## NaScS2 in R-3m
HSE06 results
theoretical bandgap: 2.70 eV

## 3C-SiC in F-43m, +3.6% shear strain between [001] and [110]
GW (G₀W₀@PBE) results
theoretical bandgap: 2.00 eV
observed: unstrained SiC (β (cubic, diamond-type), F-43m): band gap = 2.2 eV

## Ni2AgGe in Fm-3m
PBE results
theoretical bandgap: 0.00 eV

## Cs2PbCl6 (cesium hexachloroplumbate(IV)) in Fm-3m, -1.2% biaxial strain in the (001) plane
PBEsol results
theoretical bandgap: 1.24 eV

## Rh2CuAl in P4/mmm, on the lattice of Pt2CuAl
PBEsol results
theoretical bandgap: 0.00 eV

## LiI (lithium iodide) in Fm-3m
PBEsol results
theoretical bandgap: 4.32 eV
observed: band gap = 6.4 eV

## cubic gallium arsenide, at 2 GPa
GW (G₀W₀@PBE) results
theoretical bandgap: 1.23 eV
observed: GaAs (sphalerite, F-43m) at ambient pressure: band gap = 1.42 eV (298 K)

## rock-salt sodium chloride, at 2 GPa
HSE06 results
theoretical bandgap: 6.90 eV
observed: NaCl (Fm-3m) at ambient pressure: band gap = 9.0 eV (approximate, optical absorption)